First-principles data

At the GFN1-xTB (tight binding) level, a V_{Se} (q = 0) center (site 1 of 4) in orthorhombic NbW2MoSe8 (No. 25) (24-atom simulation cell) shows a mean density of states in a window of roughly ±0.4 eV centred on EF of 0.389 states/eV per atom.
At the DFT-PBE level, the (110) surface of CuSn4 (Ccce) (5.7 Å film) shows a specific surface energy of 0.3 J/m2.
According to DFT-PBEsol, a B2 AuZn(110) slab (6.7 Å thick film) has a mean density of states in a window of roughly ±0.2 eV centred on EF of 0.405 states/eV per atom.
According to HSE06@PBE, m-HfO2 has a theoretical bandgap of 5.8 eV. When it is measured, the band gap is 5.8 eV (monoclinic).
According to DFT-PBEsol, an AlAs(110) slab (4.0 Å thick film) has an EA of 3.8 eV. Experimentally, AlAs (zincblende, F-43m) has an electron affinity of 3.51 eV (298 K).
At the DFT-PBE level, CuPt-ordered InGaSb2 (No. 160) shows an atomic volume of 33 Å³ per atom.
According to DFT-PBE, beta-brass (CuZn) (Pm-3m) has a mean density of states in a window of roughly ±0.2 eV centred on EF of 0.243 states/eV per atom and a mean Fermi velocity ⟨vF⟩ of 13.53 10⁵ m/s.
According to r²SCAN+D3(BJ), a sheet of BiSbTe3 (R3m) (2 layers) (remark: doubtful) has an EA of 4.4 eV.
According to DFT-PBEsol, a Pd_{Ni} center in orthorhombic Mg2LaNi (No. 63) (16.7% Pd-doped) has a mean density of states in a window of roughly ±0.4 eV centred on EF of 0.604 states/eV per atom.
At the PW91 level, cubic Fe (No. 225) (remark: doubtful) shows an atomic volume of 10 Å³ per atom. Experiment gives it a volume of 11.58 Å³/atom (diffraction).
At the PBEsol+D3(BJ) level, a V_{O} (q = 0) center in rhombohedral RbO3Cl (No. 160) (35-atom simulation cell) shows a theoretical largest eigenvalue gap in the neighborhood of the Fermi level of 3.288 eV and a theoretical energy gap between occupied and unoccupied states of 3.288 eV.
At the DFT-PBEsol level, a cubic TaMn2Al(110) slab (No. 225) (8.4 Å thick film) shows a total magnetic moment per atom of 0.7 Bohr magnetons per atom.
According to DFT-PBE, an orthorhombic CoFe(010) slab (No. 65) (6.1 Å thick film) has a work function φ of 4.9 eV.
According to DFT-r2SCAN, a Ga_{Al} center (site 1 of 4) in monoclinic Ti2NbAl9 (No. 12) (1 out of 18) has a ΔE_sub of 0.0 eV.
At the rSCAN level, cubic Sc3TiN4 (No. 221) (remark: doubtful) shows a mean density of states in a window of roughly ±0.4 eV centred on EF of 0.167 states/eV per atom.
At the DFT-r2SCAN level, the (110) surface of RuNiAl2 (P4/mmm) (4.2 Å film) shows a mean density of states in a window of roughly ±0.2 eV centred on EF of 0.744 states/eV per atom.
According to DFT-PBE, a Pb_{Mo} center (next to 4 Mo and 4 Ta) in orthorhombic TaMo5 (No. 65) (20% Pb-doped) has a mean density of states in a window of roughly ±0.4 eV centred on EF of 0.887 states/eV per atom.
At the r²SCAN+D3(BJ) level, a Sb_{Se} center (site 1 of 2) in trigonal MoSeS (No. 164) (8.33% Sb-doped) shows a unit-cell edge length a of 3.230 angstrom, a cell length c of 25.60 angstrom, an average nearest-neighbor distance at the 3-coordinate dopant site of 2.771 angstrom and a change in cell volume per atom of 0.840 %.
According to DFT-r2SCAN, a sheet of Sn2PtS3Se3 (Cm) (2 layers) has a theoretical smallest valence-to-conduction band gap at the same k-point of 1.423 eV.
At the vdW-DF2 level, a Se_{S} center (next to 1 Cd and 3 Mg) in trigonal MgCdS2 (No. 156) (1 out of 18) (remark: doubtful: it includes the strain energy of another functional's geometry) shows a ΔE_sub of 0.6 eV.
At the DFT-r2SCAN level, tetragonal SbSe3 (No. 123) (remark: doubtful) shows a mean Fermi velocity ⟨vF⟩ of 10.96 10⁵ m/s.
At the r²SCAN+SOC level, a V_{Si} (q = 0) center (site 9 of 9) in triclinic GeSi9C2 (No. 1) (supercell size: 24 atoms, reference: pure elements) (remark: doubtful: it includes the strain energy of another functional's geometry) shows an energy of formation of 2.6 eV.
At the DFT-PBEsol level, orthorhombic TaWO4 (No. 65) shows a mean density of states in a window of roughly ±0.2 eV centred on EF of 0.422 states/eV per atom.
According to rev-vdW-DF2, Sb substituting for Pt (site 4 of 4) in Pt4S3Se5 (P3m1) (1 in 12) has a mean density of states in a window of roughly ±0.4 eV centred on EF of 0.228 states/eV per atom.
At the DFT (LDA) level, a P_{Mo} (q = 0) center (site 2 of 2) in hexagonal MoP (No. 194) (32-atom simulation cell) shows a mean density of states in a window of roughly ±0.4 eV centred on EF of 0.427 states/eV per atom.
According to rev-vdW-DF2, a 2D sheet of rhombohedral GeIn2Te4 (No. 160) (1L nanosheet) has a mean density of states in a window of roughly ±0.2 eV centred on EF of 0.266 states/eV per atom.
At the DFT-PBE level, a Ge_{Ga} center in rhombohedral GaAlPSb (No. 160) (1 out of 7) shows a mean density of states in a window of roughly ±0.4 eV centred on EF of 0.141 states/eV per atom.
At the DFT-PBE level, triclinic SnGe2S4O2 (No. 1) shows an electron band mass of 0.41 m0.
According to DFT-PBE, a (0001)-cut slab of TaCo3 (≈10 Å thick, Co → Ag substitution at the outermost Co sites) has a work function φ of 4.9 eV.
According to PBE0@PBE, a 2D sheet of monoclinic CdBiO2Cl (No. 11) (layer count 2) has an EA of 3.5 eV.
At the DFT-r2SCAN level, a rhombohedral InAlN2(11-20) slab (No. 160) (6.6 Å thick film) shows a mean nearest-neighbour distance of 1.897 angstrom, a vertical distance between the film's topmost and bottommost nuclei of 5.339 angstrom and a shortest interatomic contact of 1.802 angstrom.
According to PBE+D3(BJ), a V_{Sb} (q = 0) center in orthorhombic SbSeBr (No. 62) (24-atom simulation cell) has an average outward relaxation of the first-neighbor shell around the defect of -0.323 angstrom and a maximum host-atom displacement of 1.941 angstrom.